DFT results

## K3NaCr2O8 (space group P-3m1)
PBEsol results
remark: doubtful
average electron effective mass: 4.88 mₑ

## Al2GaP3 (space group P3m1), -1% biaxial strain in the (11-20) plane
HSE06@PBE results
theoretical direct gap Eg,dir: 2.922 eV

## Ta2CGe (space group R-3m)
PET-MAD-S 1.6 (machine-learned potential) results
bulk modulus K: 165 GPa

## NbTaLu2O8 (space group P2), -1.5% uniaxial strain along [100]
MACE-MPA-0+D3(BJ) (machine-learned potential) results
volume per atom: 11.7 Å³/atom

## ZrSi2O6 (space group C222), +2.4% biaxial strain in the (001) plane, other dimensions held
PBEsol results
remark: doubtful
harmonic mean of the directional hole effective masses: 2.513 mₑ

## Cd4Mg3ZnTe8 (space group I-4m2), at 0.5 GPa
mBJ results
average electron effective mass: 0.19 mₑ

## Sn2Ag3Ni3 (space group R3m)
r2SCAN results
DOS near EF (about ±0.2 eV): 0.517 states/eV per atom

## Al2Cr3TiC2 (space group P3m1), -1.2% uniaxial strain along [11-20]
PBEsol results
mean lateral strain ε_lat: 0.252 %

## In2FBr (space group P4/mmm)
PBEsol results
formation energy from the elements: -0.91 eV atom⁻¹

## wurtzite MnO (space group P63mc), spins alternating (11-20) planes
PBEsol results
max. atomic spin moment ms: 4.018 Bohr magnetons
energy relative to the FM-initialized state: -417.6 meV per Mn atom
experiment: MnO (Fm-3m): ordered moment = 4.58 μB (for Mn)

## Co2PdNiGe4 (space group Pm), +2% uniaxial strain along [010], other dimensions held
PBEsol results
DOS near EF (about ±0.2 eV): 0.325 states/eV per atom
energy relative to the unstrained structure: 2.817 meV atom⁻¹
uniaxial stress (tension positive): 3.583 GPa

## Mg2FeH6 (space group Fm-3m)
MACE-MPA-0 (machine-learned potential) results
formation energy from the elements: -0.37 eV atom⁻¹
experiment: formation enthalpy = -232 kJ/mol (from the van 't Hoff equation)

## RbCsGe2Br6 (space group P4/mmm)
PBE results
formation energy from the elements: -1.18 eV atom⁻¹

## Ir2AgTi (space group P4/mmm)
PBEsol results
theoretical VBM–CBM gap: 0.00 eV

## Na3InSe2 (space group Pmmm), at 0.5 GPa
LDA results
remark: doubtful: the k-mesh, or the interpolation on it, may be too coarse
volume per atom: 28.5 Å³/atom

## Sc3NiSi3 (space group C2/m)
WC results
DOS near EF (about ±0.4 eV): 0.577 states/eV per atom

## zinc telluride
LDA results
density: 5.949 g/cm³
mean nearest-neighbor separation: 2.596 Å
lattice parameter along the a axis: 5.995 Å
mean bond length between the Zn site and its 4 nearest neighbours: 2.596 Å
experiment: density = 5.64 g/cm³ (zincblende), a = 6.09 Å (zincblende, 300 K)

## Li2NF (space group P-6m2), at 5 GPa
PBEsol results
volume per atom: 8.2 Å³/atom

## delta′-niobium(III) nitride (space group P63/mmc), +0.8% uniaxial strain along [0001]
PBE results
remark: without LO-TO splitting
highest-frequency Γ mode without LO–TO splitting: 627 cm⁻¹

## rhodochrosite (MnCO3) (space group R-3c), -1.5% biaxial strain in the (10-10) plane
r2SCAN results
volume per atom: 10.0 Å³/atom
experiment: unstrained MnCO3 (R-3c): volume = 10.29 Å³/atom (295 K, diffraction)

## WMoN2 (space group Pnnm), -1.6% biaxial strain in the (001) plane
PBE results
maximum first-shell bond length around molybdenum: 2.177 Å
lattice strain perpendicular to the (001) planes: 1.335 %

## Bi4Mn2MgCa (space group Pmm2)
r2SCAN results
remark: doubtful
DOS near EF (about ±0.2 eV): 0.211 states/eV per atom

## Al2Co3Hf (space group P6/mmm)
revPBE results
formation energy from the elements: -0.34 eV atom⁻¹

## Hf4S5SeTe2 (space group P3m1)
PBE results
DOS near EF (about ±0.4 eV): 0.380 states/eV per atom

## TaMoN2 (space group P-6m2)
LDA results
DOS near EF (about ±0.2 eV): 0.432 states/eV per atom
mean magnitude of the group velocity on the Fermi surface: 5.008 10⁵ m/s

## Ga4As2N3Sb3 (space group Cm)
PET-MAD-S 1.6 (machine-learned potential) results
formation energy from the elements: 0.08 eV atom⁻¹

## Ba3NBi (space group P63/mmc)
MACE-MPA-0 (machine-learned potential) results
volume per atom: 35.8 Å³/atom

## In8SeSTe6 (space group Cmm2), at 4.5 GPa
PBE results
lattice parameter along the a axis: 7.008 Å
unit-cell edge length b: 11.26 Å
c lattice constant: 11.09 Å
density: 6.809 g/cm³
mean nearest-neighbor separation: 2.871 Å
shortest bond length from In to its first coordination sphere: 2.526 Å

## CsCl-type ZrNi
PET-MAD-S 1.6 (machine-learned potential) results
G_VRH: 17.97 GPa
Young's modulus (Voigt–Reuss–Hill average): 51.37 GPa
C11: 156.5 GPa
C12: 103.6 GPa
C44: 13.81 GPa
ν_VRH: 0.429

## Sn3ZrSr4O12 (space group Pmmm), at 2 GPa
PET-OMAD-S (machine-learned potential) results
volume per atom: 13.4 Å³/atom

## BiSbN2Cl2 (space group Cmmm)
PBE results
lattice parameter along the a axis: 7.286 Å
unit-cell edge length b: 10.21 Å
c lattice constant: 3.262 Å
density: 5.878 g/cm³
mean nearest-neighbor separation: 2.354 Å
shortest bond length from N to its first coordination sphere: 2.105 Å

## Ge3Si2C (space group P3m1), -1% biaxial strain in the (11-20) plane
PBEsol results
lattice strain perpendicular to the (11-20) planes: 0.658 %